Calculated properties

With PBEsol, we obtain for CaZnO$_2$ (calcium zinc oxide) (space group Cmcm) (remark: without LO-TO splitting) a maximum zone-center phonon frequency (no LO-TO splitting) of 622 cm^-1.

With HSE06, we obtain for stannite Cu2CdSnS4 (space group I-42m) (at 6 GPa) (remark: without LO-TO splitting) a maximum zone-center phonon frequency (no LO-TO splitting) of 390 cm^-1.

Calculations on the Hf-V-Co compound Hf$_2$V$_3$Co (space group R-3m) with PBEsol (remark: without LO-TO splitting) yield a maximum zone-center phonon frequency (no LO-TO splitting) of 331 cm^-1.

Calculations on V$_4$GaGe (vanadium gallium germanide) (space group P4/mmm) (under biaxial strain of -2% in the (001) plane) with HSE06 (remark: without LO-TO splitting) yield a maximum zone-center phonon frequency (no LO-TO splitting) of 370 cm^-1.

Calculations on ordered CsKCdTe$_{1.5}$Se$_{0.5}$ (space group C2) with PBEsol (remark: without LO-TO splitting) yield a maximum zone-center phonon frequency (no LO-TO splitting) of 228 cm^-1.

When CdTe (F-43m) is measured, the highest zone-centre phonon is 141 cm⁻¹ (Raman scattering). With r2SCAN, we obtain for zinc-blende CdTe (space group F-43m) (remark: without LO-TO splitting) a maximum zone-center phonon frequency (no LO-TO splitting) of 136 cm^-1.

Calculations on cubic CaGeO$_3$ perovskite with LDA (remark: without LO-TO splitting) yield a maximum zone-center phonon frequency (no LO-TO splitting) of 727 cm^-1.

Calculations on AuIn$_3$As$_2$Te$_2$ (space group P-4m2) with PET-OMat-S (machine-learned potential) (remark: without LO-TO splitting) yield a maximum zone-center phonon frequency (no LO-TO splitting) of 196 cm^-1.